Formula; Space group; Functional; Remark; Result; experiment
CaIn2S4; R-3m; r2SCAN+rVV10; -; "density 3.72 g/cm³; energy above competing phases 52 meV/atom; cohesive energy 4.04 eV/atom"; CaIn2S4 (spinel, Fd-3m): density 4.1 g/cm³
Rb2HgZnF6; Fm-3m, No. 225; DD-r2SCANH with spin-orbit coupling; -; excess of the least direct gap over the band gap by DD-r2SCANH 0.00 eV; -
BaI2; P-62m; HSE06+D3; -; calculated band gap 3.78 eV; -
zircon-type LuCrO4; -; PBE; -; "density 6.21 g/cm³; energy above competing phases -36 meV/atom; cohesive energy 6.05 eV/atom; states at Fermi level 0.63 per eV per atom"; -
Y2MnTe4; Fd-3m, No. 227; PBE; -; energy of formation -1.04 eV per atom; -
Cs3TaS4; I-43m, No. 217; PBE; -; "density 3.77 g/cm³; cohesive energy 4.09 eV/atom"; -
Si3As4O12; R3, No. 146; PBE; -; energy of formation -1.91 eV per atom; -
Ni5Zr3Te6; Cm, No. 8; r2SCAN+rVV10; -; energy of formation -0.63 eV per atom; -
Ca4Fe2Ti2O11; Cc, No. 9; r2SCAN+U; -; "density 4.00 g/cm³; energy above competing phases 14 meV/atom"; -
Mn2CrTe3; P63/mcm, No. 193; r2SCAN+rVV10; -; energy of formation -0.47 eV per atom; -
Tc2Al5; C2/m, No. 12; r²SCAN; -; energy of formation -0.49 eV per atom; -
K2InIO6; R3, No. 146; PBE; -; net moment 0.00 μB per atom; -
LuMn2Ge2; I4/mmm, No. 139; r²SCAN; -; net moment 0.00 μB per atom; -
Bi2HgTe3; R-3m, No. 166; r2SCAN+rVV10; -; energy of formation -0.18 eV per atom; -
Ra4BiAsO; I4mm; r²SCAN; -; net moment 0.00 μB per atom; -
SmMgTl; P-62m, No. 189; r²SCAN; 4f moments left out; net moment 0.00 μB per atom; -
Hf3Os2CuBe; I4mm; r²SCAN; -; energy of formation -0.38 eV per atom; -
Cs3SbS3; P213, No. 198; HSEsol; -; net moment 0.00 μB per atom; -
cesium sodium bismuth chloride; Fm-3m, No. 225; r2SCAN+rVV10; -; energy of hydrolysis to HCl 1.21 eV per H₂O; -
B2 nickel beryllide; -; r²SCAN; -; energy of formation -0.46 eV per atom; -
elpasolite K2NaScF6; -; r2SCAN0; -; volume 14.8 Å³ per atom; volume 15.20 Å³/atom (diffraction)
FeCoRh3Sn; I4/mmm; r²SCAN; -; "density 10.49 g/cm³; energy above competing phases 27 meV/atom; cohesive energy 5.07 eV/atom; states at Fermi level 0.69 per eV per atom"; -
Sr2MgPd2; Immm, No. 71; r²SCAN; -; energy of formation -0.57 eV per atom; -
KWOF5; I4mm, No. 107; r2SCAN+rVV10; -; energy of formation -2.92 eV per atom; -